Calculated properties

Calculations on W2IrCo [P4/mmm] (on the lattice of W2IrRh) with HSEsol yield a mean density of states in a window of roughly ±0.2 eV centred on E_F of 0.354 states/eV per atom and a mean Fermi speed of 8.438 10⁵ m/s.
With SevenNet-0 (machine-learned potential), we obtain for La3SnO [Pm-3m] (-0.8% biaxial strain in the (001) plane) a cell volume per atom of 26 A^3/atom.
With r2SCAN, we obtain for V6PtNi [Pm-3] (remark: doubtful) an intrinsic resistivity at 300 K of 134 μΩ·cm.
With HSE06, we obtain for Li2AgGa3O6 [C2/m] an orientationally averaged effective hole mass (harmonic average) of 1.633 m_e and a frequency of the highest optical mode at Γ in the computed cell of 717.7 cm^-1.
Calculations on HfNb2Mo3 [Amm2] (on the lattice of TiNb2Mo3) with PBEsol yield a λ_e-ph of 0.520 and an average distance an electron travels between collisions at 300 K of 6.992 nm.
Calculations on Cs2NaRhF6 [Fm-3m] with PBE0 yield a computed band gap of 5.0 eV.
With optB88-vdW, we obtain for IrBiTe [Pca21] (remark: doubtful: it includes the strain energy of another functional's geometry) an E_f of -0.1 eV/atom.
With PET-OMat-S (machine-learned potential), we obtain for CdHgMn2Te4 [P3m1] (remark: not the ground state) a shear modulus (VRH average) of 11.78 GPa, a polycrystalline Young's modulus (Hill) of 31.76 GPa, a C11 of 52.17 GPa, a C12 of 30.17 GPa, a C13 of 23.51 GPa and a C33 of 55.37 GPa.
Calculations on ZrAlN2 [I41/amd] with PBEsol yield an E_f of -1.4 eV/atom.
With TASK, we obtain for RbBTiO4 [F-43m] (remark: doubtful) an orientationally averaged effective hole mass (harmonic average) of 1.617 m_e.
Calculations on rock salt AgCl (+1.6% uniaxial strain along [111]) with PBEsol (remark: without LO-TO splitting) yield a top zone-centre optical mode of 120 cm^-1. Experimentally, unstrained AgCl (Fm-3m) has a highest zone-centre phonon of 105 cm⁻¹ (290 K, far-infrared reflection).
With r2SCAN, we obtain for SbAsV2O8 [P2] (remark: without LO-TO splitting) a top zone-centre optical mode of 920 cm^-1.
With HSE06, we obtain for Ga5N4As [Imm2] an E_f of -0.3 eV/atom.
Calculations on BiSI [P3m1] with HSE06+D3 yield a computed E_g^dir of 2.710 eV. As measured, BiSI (Pnma) has a smallest direct gap of 1.63 eV (room-temperature photoluminescence peak).
Calculations on PtTeF2 [P21/m] with r2SCAN+rVV10 yield an effective mass of electrons of 0.43 m_e.
Calculations on CsAgAsCl6 [C2] (-0.5% uniaxial strain along [001]) with WC (remark: doubtful: the average over energy may be far from the value at the Fermi level itself, and can even change the other way) yield a mean density of states in a window of roughly ±0.2 eV centred on E_F of 0.575 states/eV per atom.
With PBEsol, we obtain for CsRbAu2Cl2F4 [Cm] (remark: doubtful) an orientationally averaged effective hole mass (harmonic average) of 3.109 m_e.
Calculations on MoRuAu [I4mm] with OFR2 yield a cell volume per atom of 15 A^3/atom.
With r2SCAN, we obtain for MgGeO3 [R32] a bulk modulus B of 199 GPa. Experiment gives MgGeO3 (ilmenite, R-3) a bulk modulus of 195 GPa (diamond-anvil powder XRD).
Calculations on Mg2ScAl3O8 [Cm] with PBEsol yield an effective mass of electrons of 1.25 m_e.
Calculations on Hf2SnSSe5 [Cm] (+2% uniaxial strain along [010]) with vdW-DF2 yield a cell volume per atom of 29 A^3/atom.
With r2SCAN, we obtain for GdSnN [P4/nmm] (at 0.5 GPa) a mean density of states in a window of roughly ±0.2 eV centred on E_F of 0.461 states/eV per atom, a spin polarisation near the Fermi level of 27.68 % and a maximum local spin moment of 6.875 μB.
With PET-OMAD-S (machine-learned potential), we obtain for CaF2 [Fm-3m] (-1.5% uniaxial strain along [111]) an energy relative to the unstrained structure of 0.855 meV atom⁻¹ and a stress along the uniaxial loading direction (positive for tension) of -1.402 GPa.
With AM05, we obtain for SrMn2Sb2 [P-3m1] (-1% biaxial strain in the (0001) plane) (remark: not the ground state) a mean density of states in a window of roughly ±0.2 eV centred on E_F of 1.245 states/eV per atom, a spin polarisation near the Fermi level of -54.20 % and a maximum local spin moment of 3.153 μB.
With HSE06, we obtain for SrAuBi [I41md] an E_f of -0.7 eV/atom.
With HSE06, we obtain for Sc2HfZnN [P4/mmm] (on the lattice of Sc2TiZnN) a computed band gap of 0.0 eV.
Calculations on Mg2SnGeO6 [C2/m] with LDA+U yield an effective mass of electrons of 0.27 m_e.
With r2SCAN, we obtain for Ga2SbTe4 [I4/m] a mean density of states in a window of roughly ±0.2 eV centred on E_F of 0.719 states/eV per atom.
With r2SCAN, we obtain for BaCaZn2Si2 [P-3m1] a lowest zone-center optical phonon frequency (negative if imaginary) of 84.17 cm^-1.
Calculations on Rb2I2BrCl [Cm] (+3.38% shear strain between [001] and [010]) with MS2 yield a computed band gap of 2.5 eV.
Calculations on BaGeP2Se8 [C2/m] with PBEsol (remark: without LO-TO splitting) yield a top zone-centre optical mode of 391 cm^-1.
With PBEsol, we obtain for ordered ScW0.5Mo0.5 [P4mm] a bulk modulus B of 103 GPa.